Calculated properties

compound	symmetry	method	result	measured
Ag2CdSiS4	#121	r2SCAN+rVV10	calculated least direct gap 1.54 eV	Ag2CdSiS4 (Pmn21): band gap 2.56 eV (powder, diffuse reflectance)
SrGa4O7	#15	r2SCANh	calculated least direct gap 4.14 eV; calculated band gap with spin-orbit coupling 4.14 eV; density 4.68 g/cm³; energy above competing phases 3 meV/atom	-